Computed values

Calculations on Ag2H2OTe (space group Pm) with mBJ yield an effective mass of electrons of 0.28 m_0. With r2SCAN meta-GGA, we obtain for WGeSi (space group I4mm) (pressurized to 12 GPa) a density of states within about 0.2 eV of the Fermi energy of 0.088 states/eV per atom. Calculations on Cu4Br3Cl (space group Pm-3m) with GGA-PBE yield a B0 of 53 GPa. Calculations on La3TiAl2O9 (space group Cmmm) ((001) biaxial strain, ε = +1.6%) with WC yield a total magnetic moment per atom of 0.06 μB/atom. With MACE-MPA-0 (machine-learned potential), we obtain for In3P2As (space group P3m1) a Hill-averaged shear modulus GH of 25.50 GPa, a polycrystalline Young's modulus (Hill) of 67.41 GPa, an elastic stiffness constant C11 of 104.1 GPa, an elastic stiffness constant C12 of 46.13 GPa, an elastic stiffness constant C13 of 39.05 GPa and an elastic stiffness constant C33 of 110.8 GPa. With GGA-PBEsol, we obtain for Ge3Si (space group P-6m2) (+1% uniaxial strain along [0001]) a strain energy of 1.052 meV per atom and a uniaxial stress σ (positive in tension) of 1.568 GPa. With GLLB-SC, we obtain for ScCu2InO4 (space group C2/m) ((001) biaxial strain, ε = -3%) an effective mass of electrons of 0.53 m_0. With PW91, we obtain for a nanosheet of In3AlGa2Se6 (biaxial in-plane strain ε = +2.4%) (remark: doubtful) an electron affinity χ of 4.43 eV. With GGA-PBEsol, we obtain for MoB2 (space group P6_3/mmc) (ε_[1-100] = +1.5%, uniaxial) a volume per atom of 9.1 Å³ per atom. Experimentally, unstrained MoB2 (P6/mmm) has a volume of 8.14 Å³/atom (diffraction). With GGA-PBE, we obtain for TiMoRu2 (space group P4/mmm) (ε_[001] = +1%, uniaxial) a lattice constant a of 2.979 Å, a unit cell dimension c of 6.652 Å, a crystal density of 9.732 g cm⁻³, an average nearest-neighbor distance of 2.651 Å, a shortest center-to-vertex distance in the Mo coordination polyhedron of 2.754 Å and a distance from Mo to its farthest first-shell neighbor of 3.326 Å. With GGA-PBEsol, we obtain for HfMo3N4 (space group C2/m) (+2.4% uniaxial strain along [100]) a volume per atom of 10.4 Å³ per atom. Calculations on Cu3Au-type TiZn3 with MACE-MPA-0 (machine-learned potential) yield a volume per atom of 15.2 Å³ per atom. Measurements on it find a volume of 15.20 Å³/atom (diffraction).